DFT results

Within r²SCAN, InGa2Al2P5 (No. 44) is found to have a V/N of 21 Å³/atom.
LaPtAlO6 (No. 149) was studied in OFR2, where its V/N equals 13 Å³/atom.
LaSi4C4 (No. 187) was studied in GGA-PBEsol, where its V/N equals 18 Å³/atom.
Within BLYP, Nb3Rh (Pm-3n) is found to have a V/N of 18 Å³/atom. When it is measured, the volume is 16.73 Å³/atom (diffraction).
Pb4PtSe2Te3 (No. 107) was studied in PET-OMat-S (machine-learned potential), where its V/N equals 31 Å³/atom.
Ti3Sn (No. 63) (P = 12 GPa) was studied in HSE, where its V/N equals 16 Å³/atom.
Within r2SCAN+D3(BJ)+SOC, CsZnP (P-6m2) is found to have a V/N of 28 Å³/atom.
Within r²SCAN, LiCd2InSe4 (No. 121) (ε_biax = +1.5% in the (001) plane) is found to have a V/N of 28 Å³/atom.
Within HSE, Ga4B3As7 (No. 160) (ε_biax = +2% in the (0001) plane) is found to have a V/N of 19 Å³/atom.
Within MACE-MPA-0+D3(BJ) (machine-learned potential), LuAlTa2N4O2 (No. 42) is found to have a V/N of 12 Å³/atom.
Within LDA, Ga2TeS (No. 123) (P = 4 GPa) is found to have a V/N of 20 Å³/atom.
Within GGA-PBEsol, NaPdAu3C6N6 (No. 149) is found to have a V/N of 16 Å³/atom.
KBi2NbO6 (No. 12) was studied in SevenNet-0 (machine-learned potential), where its V/N equals 16 Å³/atom.
Within rigid-ion Morse (force field), pseudobrookite magnesium dititanate (ε_biax = +1.6% in the (010) plane) is found to have a V/N of 12 Å³/atom. Measurements on unstrained MgTi2O5 (Cmcm) find a volume of 11.37 Å³/atom (diffraction).
Within GGA-PBEsol, Rb2Cu2TiS4 (No. 132) (ε_biax = -0.5% in the (001) plane) is found to have a V/N of 22 Å³/atom. Measurements on unstrained Rb2Cu2TiS4 (P42/mcm) find a volume of 22.95 Å³/atom (153 K, diffraction).
Within r²SCAN, Pd3WSe5 (No. 146) is found to have a V/N of 19 Å³/atom.
Ge5Se7 (No. 12) (+2% [100] uniaxial strain) was studied in r²SCAN, where its V/N equals 25 Å³/atom.
Within SCAN+rVV10, In2Al2As3Sb (No. 42) is found to have a V/N of 27 Å³/atom.
Within Vashishta (force field), silica (SiO2) (No. 182) (-1.6% [11-20] uniaxial strain) is found to have a V/N of 15 Å³/atom. When unstrained SiO2 (P3221) is measured, the volume is 12.54 Å³/atom (diffraction).
Within r²SCAN, Hg2PoTe (No. 123) is found to have a V/N of 29 Å³/atom.
Sn5S2SeTe2 (No. 166) (ε_biax = +1.6% in the (0001) plane) was studied in GGA-PBEsol, where its V/N equals 27 Å³/atom.
Within EAM (force field), Pd5Cu3 (No. 193) is found to have a V/N of 14 Å³/atom.
WCo3Si4 (No. 146) was studied in BLYP, where its V/N equals 13 Å³/atom.
Within SCAN, aluminum monosulfide (AlS) (No. 139) is found to have a V/N of 17 Å³/atom.
Within r2SCAN+SOC, Ag2Te3 (No. 71) is found to have a V/N of 29 Å³/atom.
Co2Si3Ge (No. 224) was studied in MACE-MPA-0 (machine-learned potential), where its V/N equals 14 Å³/atom.
TaFeGa5 (No. 123) (ε_biax = -2.25% in the (001) plane) was studied in r²SCAN, where its V/N equals 15 Å³/atom.
Ti4Ru3Cu (No. 47) was studied in GGA-PBEsol, where its V/N equals 14 Å³/atom.
Cs2AuBi (No. 63) (ε_biax = -3% in the (100) plane) was studied in MACE-MPA-0 (machine-learned potential), where its V/N equals 45 Å³/atom.
Al5P2As3 (No. 44) was studied in MACE-MPA-0 (machine-learned potential), where its V/N equals 22 Å³/atom.
silver gallium sulfide (AgGaS2) (No. 156) (-3% [11-20] uniaxial strain) was studied in LDA, where its V/N equals 18 Å³/atom. In the lab, unstrained AgGaS2 (I-42d) shows a volume of 21.15 Å³/atom (diffraction).
Within r²SCAN, In3Ga4SbAs6 (No. 160) (ε_biax = +2% in the (0001) plane) is found to have a V/N of 27 Å³/atom.